| crystal | symmetry | case | method | remark | result | expt. |
|---|---|---|---|---|---|---|
| A15 V3As | - | - | r2SCAN | - | lowest plasmon 21.37 eV | - |
| gurimite (barium orthovanadate) | - | r2SCAN-optimized structure | G₀W₀@r2SCAN, plus r2SCAN's shift by spin-orbit coupling | - | calculated band gap 5.92 eV | band gap = 3.8 eV (powder, diffuse reflectance) |
| rhombohedral Ag2Ta4O11 | R-3c, rhombohedral | conduction electrons | HSE06 + spin-orbit coupling | - | highest power factor over relaxation time (600 K) 27 ×10¹⁰ W/(m K² s) | - |
| tetragonal ScPt2Zn | I4/mmm, tetragonal | - | r2SCAN | - | field gradient Vzz (Pt) 11.7 ×10²¹ V/m²; field gradient's asymmetry (Pt) 0.00 | - |
| In0.125Al0.4375Ga0.4375N/InAlN (18.75% In) heterojunction, (0001) orientation, at the in-plane lattice constant of Mg0.1875Zn0.8125O | - | - | HSE06 + spin-orbit coupling | the electron barrier from the first layer into the second missed its lab check | electron barrier from the first layer into the second 0.231 eV | - |
| FeCo3Ir4 | I4/mmm | 193Ir Mössbauer spectrum | r2SCAN | - | quadrupole splitting (Ir) 1.86 mm/s; field gradient Vzz (Ir) 12.1 ×10²¹ V/m²; field gradient's asymmetry (Ir) 0.02 | - |
| tetragonal Ti2ZnGa | P4/mmm, tetragonal | - | r2SCAN | - | bulk modulus 117 GPa | - |
| tetragonal Hf2ON2 | I4/mmm, tetragonal | oxygen on the nitrogen site (ON), at the allowed chemical potentials that minimize its formation energy | r2SCAN with HSE06 band edges | further charges may be stable | formation energy with Fermi level in mid gap 0.02 eV | - |
| tetragonal Cs2AgF6 | I4/mmm, tetragonal | - | r2SCAN shifted to the HSE06 gap | - | birefringence at long wavelengths 0.041; birefringence at 589 nm 0.093; onset of direct absorption at 1 per μm 2.51 eV | - |
| MgTa2O6 | P42/mnm | W on Ta's site, in the growth that favours it most | r2SCAN with HSE06 band edges | - | formation energy with Fermi level at valence band top (charge +1) -2.74 eV; formation energy with Fermi level at valence band top (charge 0) 0.67 eV; formation energy with Fermi level at valence band top (charge -1) 4.52 eV; formation energy with Fermi level at valence band top (charge -2) 8.50 eV; formation energy with Fermi level at valence band top (charge -3) 12.88 eV | - |
| hexagonal Co5Pt | P-62m, hexagonal | - | r2SCAN + spin-orbit coupling | - | magnetic anisotropy constant 2.80 MJ/m³; magnetic anisotropy energy 0.24 meV per magnetic atom; magnetic anisotropy field 4.4 T; magnetic hardness parameter 1.18; bound on the energy product 506 kJ/m³ | - |
| cubic BaSrCaFeO6 | F-43m, cubic | - | r2SCAN | - | Curie temperature 156 K; mean field temperature 177 K; Curie Weiss temperature 177 K; spin wave stiffness 207 meV Å²; exchange stiffness 2.5 pJ/m | - |
| AgAuF4 | C2/c | 197Au Mössbauer spectrum | r2SCAN+rVV10 | - | quadrupole splitting (Au) -2.07 mm/s; field gradient Vzz (Au) -18.8 ×10²¹ V/m²; field gradient's asymmetry (Au) 0.48 | - |
| monoclinic NaPbB5O9 | P21/c, monoclinic | missing lead atom (VPb) | HSE06 | - | transition level above valence band (-1/-2) 1.84 eV | - |
| orthorhombic LaO(O2) | Cmcm, orthorhombic | - | HSE06 | - | sizes of the largest moments within atomic spheres (O) 0.34 μB | - |
| triclinic copper nitrate (Cu(NO3)2) | P-1, triclinic | - | r2SCAN+rVV10 | - | rms displacement at 298 K (Cu, a) 0.085 Å; rms displacement at 298 K (Cu, b) 0.101 Å; rms displacement at 298 K (Cu, c) 0.130 Å; rms displacement at 298 K (N, a) 0.091 Å; rms displacement at 298 K (N, b) 0.102 Å; rms displacement at 298 K (N, c) 0.109 Å | - |
| orthorhombic ZrIrIn2 | Cmcm, orthorhombic | - | r2SCAN | - | quadrupole coupling size (Ir) 364 MHz; highest NQR line (Ir) 182 MHz | - |
| tetragonal CaCrCoP2 | I-4m2, tetragonal | - | r2SCAN + spin-orbit coupling | - | orbital moments (spins along c, Co) 0.028 μB; orbital moments (spins along a, Co) 0.024 μB | - |
| hexagonal MnMoSe4 | P-6m2, hexagonal | - | r2SCAN+rVV10 | - | rms displacement at 298 K (Mn, c) 0.098 Å; rms displacement at 298 K (Mn, perpendicular to c) 0.086 Å; rms displacement at 298 K (Mo, c) 0.081 Å; rms displacement at 298 K (Mo, perpendicular to c) 0.067 Å; rms displacement at 298 K (Se, c) 0.093 Å; rms displacement at 298 K (Se, perpendicular to c) 0.084 Å | - |
| MoN on InAs(100) | - | - | r2SCAN | - | interface energy 1.03 J/m² | - |
| monoclinic TlAlGeS3 | P21/m, monoclinic | manganese-for-germanium substitution (MnGe) | HSE06 | further charges may be stable | transition level above valence band (0/-2) 0.84 eV; transition level below conduction band (0/-2) 0.27 eV | - |
| rhombohedral HgGa4As4Se | R3m, rhombohedral | p-type conduction | HSE06 + spin-orbit coupling | - | highest power factor over relaxation time (300 K) 4.2 ×10¹⁰ W/(m K² s); highest power factor over relaxation time (600 K) 15 ×10¹⁰ W/(m K² s); highest power factor over relaxation time (900 K) 29 ×10¹⁰ W/(m K² s) | - |
| Y3Mg3PtAl2 | P-62m | - | r2SCAN | - | field gradient Vzz (Pt) 1.14 ×10²¹ V/m²; field gradient's asymmetry (Pt) 0.00 | - |
| tetragonal EuIrAl4Si2 | P4/mmm, tetragonal | - | r2SCAN | - | quadrupole coupling size (Ir) 6.55 MHz; highest NQR line (Ir) 3.28 MHz | - |